Simulation summary

Formula  Space group  System  Method  Result  experiment
anatase (TiO₂)  -  1.5 GPa  PET-OMAD-S (machine-learned potential)  volume 11.2 Å³ per atom  TiO2 (I41/amd) at ambient pressure: volume 11.36 Å³/atom (diffraction)
fcc Cu  -  ε_biax = -2.25% in the (001) plane  ADP (force field)  E(ε) − E(0) 4.964 meV/atom; average in-plane stress (tensile positive) -3.193 GPa  -
CsCl-type ScAg  -  -  PBEsol  DOS within ~0.2 eV of E_F 0.833 states/eV per atom; average Fermi velocity 4.472 10⁵ m/s  -
tetragonal ordered CdS₀.₅Te₀.₅  #115  -  TASK  calculated bandgap energy 1.81 eV  -